First-principles data

According to HSE06+D3, ZnAsS₃ (#12) (+1% biaxial strain in the (001) plane) (remark: without LO-TO splitting) has a highest-frequency Γ mode without LO–TO splitting of 438 cm⁻¹.
At the r²SCAN level, NiBi₂ (#12) (at 1 GPa) shows a N(E) within ~0.2 eV of EF of 0.440 states/eV per atom.
At the r2SCAN+D3(BJ) level, VAsO₅ (#129) (remark: doubtful: two programs disagree under rVV10) shows a lowest optical phonon frequency at Γ (imaginary shown as negative) of -85.03 cm⁻¹.
According to SevenNet-0+D3(BJ) (machine-learned potential), Li2H4O2BrI (Pmm2) has an atomic volume of 13.5 Å³/atom.
At the GFN1-xTB (tight binding) level, SnGe₃Si₆ (#119) (-2% uniaxial strain along [110]) shows an atomic volume of 23.4 Å³/atom.
According to GGA-PBEsol, TaW2Ru (F-43m) has a B0 of 296 GPa.
According to HSE, CdCoNiPb (#216) has an E_f of 0.10 eV per atom.
At the r²SCAN level, La2PtPb3 (Imm2) shows a N(E) within ~0.2 eV of EF of 0.561 states/eV per atom.
At the r²SCAN level, HfTiCSb (#187) shows a N(E) within ~0.2 eV of EF of 0.538 states/eV per atom.
According to HSE06+BSE, H₃SBr (#160) (+3% uniaxial strain along [1-100]) has an Eb^exc of the direct-exciton ground state of 0.767 eV, a lowest optically allowed excitonic transition energy of 4.894 eV and a refractive index n at 589 nm with electron-hole interaction of 2.200.
According to MS2, PtAg2Cu (Cmmm) (on the lattice of PtPd2Cu) has a N(E) within ~0.2 eV of EF of 0.335 states/eV per atom and an average Fermi velocity of 7.915 10⁵ m/s.
At the GGA-PBEsol level, Fr₂KYBr₆ (#225) shows an atomic volume of 39.7 Å³/atom.
At the r²SCAN level, PtSn₃S₈ (#166) shows a lowest optical phonon frequency at Γ (imaginary shown as negative) of 71.91 cm⁻¹, a directionally averaged lattice thermal conductivity κL at 300 K of 9.182 W m⁻¹ K⁻¹, a lattice thermal conductivity perpendicular to the c axis at 300 K of 8.229 W m⁻¹ K⁻¹, a c-axis κ_lat at 300 K of 11.09 W m⁻¹ K⁻¹ and a directionally averaged lattice thermal conductivity at 300 K without isotope scattering of 9.350 W m⁻¹ K⁻¹.
Measurements on unstrained MoS2 (R3m) find a volume of 17.73 Å³/atom (diffraction). According to r2SCAN+D3(BJ), 3R-MoS2 (R3m) (-0.8% biaxial strain in the (0001) plane) has an atomic volume of 17.6 Å³/atom.
According to vdW-DF, Ti3In (Pm-3m) has a N(E) within ~0.2 eV of EF of 1.100 states/eV per atom.
At the PET-OMat-S (machine-learned potential) level, RuCoNiAl₃ (#99) (+1% biaxial strain in the (001) plane) shows an atomic volume of 12.6 Å³/atom.